With GGA-PBEsol, we obtain for La2FeAlO6 (R-3) (-4.5% uniaxial strain along [0001], other dimensions held) a uniaxial stress, positive in tension of -18.57 GPa.

Calculations on Ge3Si3N8 (Cc) (+2% biaxial strain in the (001) plane) with GGA-PBEsol yield a lattice constant a of 8.173 Å, a lattice constant b of 14.15 Å, a lattice constant c of 5.710 Å, a density of 4.167 g/cm³, a mean distance to the nearest neighbour of 1.774 Å and a shortest distance from N to its first shell of neighbours of 1.738 Å.

Calculations on GeTiO3 (No. 148) with GGA-PBEsol yield a volume of 14.0 Å³/atom.

Calculations on chalcopyrite ZnSnP2 (No. 122) (+3% strain along the [001] axis, no transverse cell relaxation) with GGA-PBEsol yield a mean distance to the nearest neighbour of 2.427 Å, a shortest distance from Sn to its first shell of neighbours of 2.541 Å and a longest distance from Sn to its first shell of neighbours of 2.541 Å.

Calculations on BaPd2P2 (No. 139) (I4/mmm before relaxation) with rev-vdW-DF2 yield a volume of 19.3 Å³/atom.

Calculations on Li4AuInSn2 (No. 166) with PET-MAD-S 1.6 (machine-learned potential) yield a lowest optical phonon at the zone centre (negative if imaginary) of 35.59 cm⁻¹.

With GGA-PBE, we obtain for trigonal Se a lowest optical phonon at the zone centre (negative if imaginary) of 91.37 cm⁻¹.

With GGA-PBE, we obtain for CsInSe3 (No. 14) a mean electron mass of 0.46 m_e.

Calculations on Co3Te4 (No. 227) (+2% (001) biaxial strain) with GGA-PBE yield a net moment of 0.00 μB/atom.

In experiments on SnS (Pnma), the bulk modulus is 38.68 GPa (polycrystal, 97% dense, ultrasonic speeds). With rVV10, we obtain for alpha-SnS a bulk modulus of 31 GPa.

With WC, we obtain for InGa5As3Bi3 (No. 156) (cell parameters taken from InGa5As3Sb3) a theoretical band gap of 0.00 eV.

Calculations on ZrTiO4 (No. 12) with GGA-PBE yield a shortest distance from Ti to its first shell of neighbours of 1.940 Å and a longest distance from Ti to its first shell of neighbours of 2.004 Å.

Calculations on Na3GaF6 (Fm-3m) with WC yield a theoretical band gap of 5.65 eV.

As measured, unstrained Sb2Se2Te (R3m) has a volume of 28.79 Å³/atom (diffraction). Calculations on Sb2Se2Te (No. 166) (+1% (0001) biaxial strain) with PET-MAD-S 1.6+D3(BJ) (machine-learned potential) yield a volume of 29.0 Å³/atom.

With GGA-PBEsol, we obtain for CoCuSn8 (No. 21) a density of 7.955 g/cm³, a mean distance to the nearest neighbour of 2.674 Å, a lattice constant a of 6.298 Å, a lattice constant b of 11.40 Å, a lattice constant c of 6.232 Å and a mean distance from the Cu site to its 8 nearest neighbours of 2.762 Å.

With SevenNet-l3i5 (machine-learned potential), we obtain for ScFe5 (P6/mmm) (at 6 GPa) a volume of 12.8 Å³/atom.

With optB88-vdW, we obtain for NbMoS3Se (P3m1) a volume of 20.0 Å³/atom.

Calculations on Ba2ZrSnO6 (No. 123) with SevenNet-0 (machine-learned potential) (remark: without LO-TO splitting) yield a top optical phonon of 708 cm-1.

With GGA-PBE, we obtain for InGaN2 (R3m) a volume of 13.9 Å³/atom.

When unstrained AgO (P21/c) is measured, the density is 7.44 g/cm³ (293 K). When unstrained AgO (I41/a) is measured, a = 6.833, c = 9.122 Å (diffraction). With GGA-PBEsol, we obtain for AgO (I41/a) (+1.5% biaxial strain in the (100) plane) a lattice constant c of 9.372 Å, a density of 7.742 g/cm³, a mean distance to the nearest neighbour of 2.043 Å, a shortest distance from O to its first shell of neighbours of 2.025 Å, a longest distance from O to its first shell of neighbours of 2.092 Å and a strain normal to the (100) plane of -2.019 %.

In the lab, CsNiF3 (P63/mmc) shows a volume of 17.60 Å³/atom (diffraction). With PBE+U, we obtain for hexagonal CsNiF3 a volume of 18.4 Å³/atom.

With optB88-vdW, we obtain for half-Heusler TiPdSn a volume of 20.3 Å³/atom.

With PBE+SOC, we obtain for Ti3AlGe2 (P63/mmc) a theoretical band gap of 0.00 eV.

With GGA-PBE, we obtain for CdZnS2 (No. 156) (-0.75% [1-100] uniaxial strain) a lattice constant a of 3.989 Å, a lattice constant c of 6.639 Å, a density of 4.367 g/cm³, a mean distance to the nearest neighbour of 2.409 Å, a shortest distance from S to its first shell of neighbours of 2.350 Å and a longest distance from S to its first shell of neighbours of 2.557 Å.